{"compound": "Ge3Hf5", "space_group": "P6_3/mcm", "system": "lanthanum dopant on a hafnium site (8-fold site), on 1 of 20 sublattice sites", "method": "r²SCAN", "lattice parameter a [Å]": 8.009, "lattice parameter c [Å]": 5.596, "average distance from the dopant site to its 8 nearest neighbors [Å]": 2.921, "atomic volume change ΔΩ/Ω_0 [%]": 2.456}
{"compound": "Ga3AlAs2Sb2", "space_group": "Cm", "method": "SevenNet-l3i5 (machine-learned potential)", "lowest Γ-point phonon frequency excluding acoustic modes (imaginary reported as negative) [1/cm]": 53.70}
{"compound": "ordered Ga0.25Al0.75N", "space_group": "Cc", "system": "oxygen dopant on a nitrogen site (site 4 of 4), on 1 of 16 sublattice sites", "lab value": "Ga0.25Al0.75N (alloy, P63mc): band gap = 5.2 eV (film, doped, 295 K, photoluminescence)", "method": "HSE06", "computed max. energy gap near E_F [eV]": 3.655, "computed gap between the highest occupied and lowest unoccupied levels [eV]": 0.000}
{"compound": "triiron aluminide (Fe3Al)", "space_group": "I4/mmm", "system": "(100) slab, slab thickness = 8.0 Å", "method": "r²SCAN", "remark": "doubtful: it includes the strain energy of another functional's geometry", "surface energy γ [J/m^2]": 2.1}
{"compound": "Cu7Pd2Sn3", "space_group": "Imm2", "method": "r²SCAN", "remark": "doubtful: it includes the strain energy of another functional's geometry", "formation energy per atom [eV/atom]": -0.1}
{"compound": "Mg2InCr3S8", "space_group": "R-3m", "system": "Ag substituting for Mg, 1 in 4", "method": "M05-2X", "remark": "not the ground state", "computed max. energy gap near E_F [eV]": 1.781, "computed gap between the highest occupied and lowest unoccupied levels [eV]": 0.000, "total magnetization of the cell [μ_B]": 17, "largest atomic spin magnetic moment [μ_B]": 3.203}
{"compound": "MnMoV2 (110) surface", "space_group": "Fm-3m", "system": "slab thickness = 6.2 Å", "method": "optB86b-vdW", "total magnetic moment per atom [μB per atom]": 0.2}
{"compound": "CsErS2 (11-20) surface", "space_group": "R-3m", "system": "slab thickness = 8.1 Å", "method": "PBEsol", "remark": "doubtful: the run may have ended in a false, metastable or unconverged electronic or spin state", "IP [eV]": 4.2}
{"compound": "selenium (Se)", "system": "(001)-oriented film, ~11 Å thick, outermost Se replaced by Te", "method": "LDA", "remark": "doubtful: the cells may differ in a second way, such as a distortion that only some of them made, so their differences needn't come from the stated change", "electronic DOS in a window of about ±0.2 eV centered on the Fermi energy [states/eV per atom]": 0.397}
{"compound": "K2PdS2", "system": "(100)-oriented film, ~9 Å thick, outermost K replaced by Rb", "method": "r²SCAN", "work function Φ [eV]": 2.3}
{"compound": "Co3RuSi8", "space_group": "Fmmm", "system": "gold dopant on a cobalt site (site 2 of 2), on 1 of 6 sublattice sites", "method": "HISS+SOC", "electronic DOS in a window of about ±0.4 eV centered on the Fermi energy [states/eV per atom]": 0.219}
{"compound": "CaF5V", "space_group": "C2/c", "method": "PBEsol+U", "largest atomic spin magnetic moment [μ_B]": 1.858}
{"compound": "Al3IrSc4", "space_group": "Pmmm", "system": "neutral aluminum-site vacancy (next to 6 Al and 8 Sc), 32-atom supercell, elemental reference states", "method": "MS-B86bl", "remark": "doubtful: it includes the strain energy of another functional's geometry", "E_f [eV]": 1.6}
{"compound": "Hf2TiSSe5", "space_group": "P3m1", "system": "neutral Hf vacancy (next to 3 S and 3 Se), 36-atom cell, from the pure elements", "method": "MACE-MPA-0+D3(BJ) (machine-learned potential)", "remark": "doubtful: the cell, or its vacuum, may be too small for this result", "E_f [eV]": 6.8}
{"compound": "Au5Sn2Sb2", "space_group": "C2/m", "method": "r²SCAN", "volume per atom [Å³ per atom]": 24}
{"compound": "MgMnIn4Se8", "space_group": "R3m", "system": "S substituting for Se (next to 3 In and 1 Mg), 1 in 16", "method": "LDA", "remark": "not the ground state", "electronic DOS in a window of about ±0.4 eV centered on the Fermi energy [states/eV per atom]": 0.142, "spin polarisation of the electronic states near the Fermi level [%]": 69.24, "total magnetization of the cell [μ_B]": 9.777, "largest atomic spin magnetic moment [μ_B]": 4.584}
{"compound": "Ni7Rh", "space_group": "Fm-3m", "system": "platinum dopant on a nickel site (next to 10 Ni and 2 Rh), on 1 of 28 sublattice sites", "method": "PBEsol", "lattice parameter a [Å]": 7.072, "average distance from the dopant site to its 12 nearest neighbors [Å]": 2.543, "atomic volume change ΔΩ/Ω_0 [%]": 1.529}
{"compound": "BrMnS2Sb", "space_group": "C2/m", "lab value": "a = 12.669, b = 3.851, c = 9.585 Å (diffraction, on the paper's own axes)", "method": "r²SCAN", "lattice parameter a [Å]": 12.72, "lattice parameter b [Å]": 3.847, "lattice parameter c [Å]": 9.634, "β angle of the conventional unit cell [°]": 91.63}
{"compound": "ordered Ge0.25Si0.75", "space_group": "Pmm2", "system": "neutral silicon-site vacancy (next to 1 Ge and 3 Si), 32-atom simulation cell, Ge-rich chemical potentials", "method": "optB86b-vdW", "remark": "doubtful: it includes the strain energy of another functional's geometry", "E_f [eV]": 3.2}
{"compound": "In3GaP4", "space_group": "I-42m", "system": "neutral In interstitial, 32-atom cell, from the pure elements", "method": "r2SCAN+SOC", "remark": "doubtful: it includes the strain energy of another functional's geometry", "E_f [eV]": 3.9}
{"compound": "FeTi2V", "space_group": "P4/mmm", "system": "manganese dopant on a vanadium site, on 1 of 8 sublattice sites", "method": "HSE06", "electronic DOS in a window of about ±0.4 eV centered on the Fermi energy [states/eV per atom]": 0.519}
{"compound": "CGaTa2 MAX phase", "space_group": "P6_3/mmc", "system": "molybdenum dopant on a tantalum site, on 1 of 16 sublattice sites", "method": "PET-OMat-S (machine-learned potential)", "substitution energy E_sub [eV]": 0.7}
{"compound": "Hf5N2Zr2 (010) surface", "space_group": "C2/m", "system": "slab thickness = 6.6 Å", "method": "HSE06", "remark": "doubtful: it includes the strain energy of another functional's geometry", "surface energy γ [J/m^2]": 1.7}
{"compound": "Y5Ir2O12", "space_group": "C2/m", "method": "PBEsol", "formation energy per atom [eV/atom]": -2.7}
{"compound": "AlC2Fe2MgNi4", "space_group": "I4/mmm", "method": "SevenNet-l3i5 (machine-learned potential)", "transverse wave speed c_T in a polycrystalline solid [km s⁻¹]": 3.184, "elastic Debye temperature θ_D [K]": 478.4}
{"compound": "AlPt2SiZn4 (11-20) surface", "space_group": "P-6m2", "system": "slab thickness = 10.4 Å", "method": "r²SCAN", "work function Φ [eV]": 4.8}
{"compound": "Br6CdCsSc (11-20) surface", "space_group": "P312", "system": "slab thickness = 14.0 Å", "method": "HSE06", "remark": "doubtful: it includes the strain energy of another functional's geometry", "surface energy γ [J/m^2]": 0.1}
{"compound": "As3NPd2", "space_group": "P2_1", "method": "PBEsol+DMFT", "maximum dynamically screened moment of a d shell in the paramagnetic state [μ_B]": 0.011, "largest instantaneous d-electron local moment [μ_B]": 0.841, "mass enhancement m*/m": 1.012}
{"compound": "CoPt4Ni", "space_group": "P4/mmm", "method": "AM05", "remark": "doubtful: it includes the strain energy of another functional's geometry", "formation energy per atom [eV/atom]": -0.1}
{"compound": "Al6CoNi2Pt3", "space_group": "C2/m", "system": "germanium dopant on an aluminum site (next to 2 Co, 2 Ni and 4 Pt), on 1 of 12 sublattice sites", "method": "PBEsol+DMFT", "remark": "not the ground state", "maximum dynamically screened moment of a d shell in the paramagnetic state [μ_B]": 0.668, "largest instantaneous d-electron local moment [μ_B]": 1.450}
{"compound": "Mg2O3Zn (010) surface", "space_group": "Cmmm", "system": "slab thickness = 19.1 Å", "method": "HSE06", "IP [eV]": 5.2}
{"compound": "Ba4BiOSb", "space_group": "I4mm", "system": "tellurium dopant on an antimony site, on 1 of 5 sublattice sites", "method": "r2SCAN+D4", "remark": "doubtful", "total magnetization of the cell [μ_B]": 0.000, "largest atomic spin magnetic moment [μ_B]": 0.000}